{"formula": "rhombohedral Rh3Sc2Mg2", "sg": "R-3m", "xc": "DFT-HSE06", "calculated VBM–CBM gap [eV]": 0.0}
{"formula": "tetragonal V3Si", "sg": "P4/mmm", "xc": "DFT-HSE06", "calculated VBM–CBM gap [eV]": 0.0, "measured": "V3Si (Pm-3n): band gap = 0 eV (a metal, no gap)"}
{"formula": "cubic NiMnTaTi", "sg": "F-43m", "xc": "AM05", "calculated VBM–CBM gap [eV]": 0.0}
{"formula": "SrMg5P4", "sg": "P-3m1", "xc": "DFT-HSE06", "calculated VBM–CBM gap [eV]": 1.9}
{"formula": "Ge5SnS4Se2", "sg": "P-3m1", "xc": "optB88-vdW", "calculated VBM–CBM gap [eV]": 0.0}
{"formula": "orthorhombic Al2GaScN4", "sg": "Pmm2", "case": "ε_biax = +2% in the (001) plane", "xc": "mBEEF", "calculated VBM–CBM gap [eV]": 3.2}
{"formula": "monoclinic NbBiBa2O6", "sg": "C2/m", "xc": "revM06", "calculated VBM–CBM gap [eV]": 5.0, "measured": "NbBiBa2O6 (double perovskite, R-3): band gap = 2.8 eV (film, 300 K, UV-vis-NIR absorption)"}
{"formula": "Hg2Zn5S5Te2", "sg": "R3m", "xc": "DFT-HSE06", "calculated VBM–CBM gap [eV]": 0.6}